DFT results

Task: estimate the r²SCAN with independent particles and G0W0's gap result for Mg3Si4(BF4)6F16 in P-3 (gap: G0W0, wavelength: 150, thickness: 500).
Answer: spread in the absorption edge across light polarizations 0.54 eV, abs. coeff. (150 nm) 0.00 per μm, theoretical maximum solar cell efficiency for a film 500 nm thick 0.0 %, ε∞ (IPA) 1.61 and νd 221.4

Q: What does PBEsol+DMFT at 600 K with a fixed double counting, paramagnetic give for Hg2CuTi-type Ti2MnGa (double counting: fixed, bands: pbesol, kelvin: 600)?
A: The energy gap from paramagnetic DMFT is 0.0 eV, the long-lived local magnetic moment (DMFT) is 1.09 Bohr magnetons and the instantaneous on-site magnetic moment m_inst (DMFT) is 2.48 Bohr magnetons.

Q: What does r²SCAN+rVV10 give for ZrWMoO7 in P1?
A: The atomic volume is 11.9 Å³ per atom.

Task: estimate the r²SCAN+rVV10 result for BiMoO4 in C2/c.
Answer: formation energy -1.83 eV/atom

Q: What does PBEsol+DMFT at 600 K with a fixed double counting give for NbFeC2 in R-3m (double counting: fixed, bands: pbesol, kelvin: 600)?
A: The relative DMFT spectral weight of the magnetic ions at the poorer gap edge (taken as 0 for no gap or a gap set by a wide band) is 0.00 %.

Task: estimate the derived from r²SCAN and from the RPA on formation and cohesion (on r²SCAN's orbitals) result for VRuAs in F-43m.
Answer: random-phase approximation energy of formation relative to the DFT value 0.07 eV/atom

Q: What does r²SCAN+rVV10 give for the (001) facet of TlCaCd4O(OH)6F5 in Pm (remark: may be polar)?
A: The specific surface energy is 0.83 J/m2.

Task: estimate the r2SCAN result for MnNb2N3 in P63/mmc.
Answer: formation energy -1.08 eV/atom

Task: estimate the r²SCAN+rVV10 result for V2Bi in I4/mmm (remark: the magnetic order is undecided).
Answer: maximum on-site magnetic moment 1.85 Bohr magnetons, Js 0.00 T and abs((N_↑ − N_↓)/(N_↑ + N_↓)) at EF 0.00 %

Q: What does r2SCAN give for the (210) facet of rutile NiO2?
A: The work function Φ is 6.84 eV.

Task: estimate the HSE06 result for CuBe4Zn3P5 in Imm2.
Answer: computed minimum direct band gap 1.49 eV

Q: What does r²SCAN+rVV10 give for Ti3S4F in P-3c1 (remark: the magnetic order is undecided)?
A: The maximum on-site magnetic moment is 0.56 Bohr magnetons, the Js is 0.00 T, the abs((N_↑ − N_↓)/(N_↑ + N_↓)) at EF is 0.00 % and the E(lowest non-FM order) − E(FM) is -1 meV per magnetic atom.

Task: estimate the r2SCAN result for TiIn2Sn in P2/m.
Answer: density 7.31 g/cm3, energy relative to the most stable decomposition products 15 meV/atom, E_coh 3.38 eV/atom and density of states at the Fermi level 0.42 per eV per atom

Q: What does r²SCAN+rVV10 give for CuMnVSe4 in Imma?
A: The formation energy is -0.73 eV/atom.

Q: What does r2SCAN give for NiMnO2 in P3m1?
A: The magnetic moment per atom is 0.00 μB per atom.

Q: What does r2SCAN give for LiTcO4 in Cmcm?
A: The atomic volume is 13.1 Å³ per atom.

Task: estimate the r²SCAN+U result for NbV2O6 in C2/m.
Answer: density 4.34 g/cm3 and energy relative to the most stable decomposition products 23 meV/atom

Task: estimate the r2SCAN result for Co8Ge in I4/mmm.
Answer: bulk modulus 191 GPa

Task: estimate the r2SCAN result for HgTeS3 in R3c.
Answer: density 4.98 g/cm3, energy relative to the most stable decomposition products 102 meV/atom and E_coh 2.31 eV/atom

Q: What does r2SCAN give for ZnV4S8 in F-43m?
A: The maximum on-site magnetic moment is 1.38 Bohr magnetons, the Js is 0.30 T and the E(lowest non-FM order) − E(FM) is 10 meV per magnetic atom.

In experiments on Co2MnSn (Fm-3m), the formation enthalpy is -62.5 kJ/mol, or -0.162 eV per atom (give or take 0.029, at 298 K, by direct synthesis calorimetry).
Q: What does r2SCAN give for Co2MnSn in Fm-3m?
A: The formation energy is -0.13 eV/atom.

Task: estimate the r2SCAN result for Ti4CrAl3 in P4/mmm.
Answer: shear modulus μ 51 GPa and E 133 GPa

Q: What does r²SCAN+rVV10 give for SrCdI4 in Cmcm?
A: The atomic volume is 43.6 Å³ per atom.

Q: What does r²SCAN+U give for MgNiCoO4 in Imma?
A: The bulk modulus is 149 GPa.

Task: estimate the HSEsol result for CsTaTe3 in P63mc.
Answer: computed band gap 0.00 eV

Experiment gives RbN3 (tetragonal, I4/mcm) a density of 2.79 g/cm³ (298 K).
Task: estimate the r2SCAN result for alpha-RbN3 (spin-paired calculation).
Answer: density 2.84 g/cm3 and E_coh 3.96 eV/atom

Q: What does r²SCAN+U+rVV10 give for Hg2MnF6 in Pca21?
A: The atomic volume is 13.6 Å³ per atom.

Q: What does r2SCAN give for CaMn3Ge in Cm (remark: the magnetic order is undecided)?
A: The magnetic moment per atom is 0.00 μB per atom.

Q: What does r2SCAN give for CoInO3 in Cmcm?
A: The density is 6.42 g/cm3, the energy relative to the most stable decomposition products is 110 meV/atom and the E_coh is 4.61 eV/atom.

Task: estimate the r2SCAN result for AgTiNbO5 in C2/m.
Answer: atomic volume 13.6 Å³ per atom

Task: estimate the r2SCAN result for the (11-20) facet of UTi in P6/mmm.
Answer: specific surface energy 2.02 J/m2

Q: What does r²SCAN+U give for BaCu2O3 in P43212?
A: The magnetic moment per atom is 0.00 μB per atom.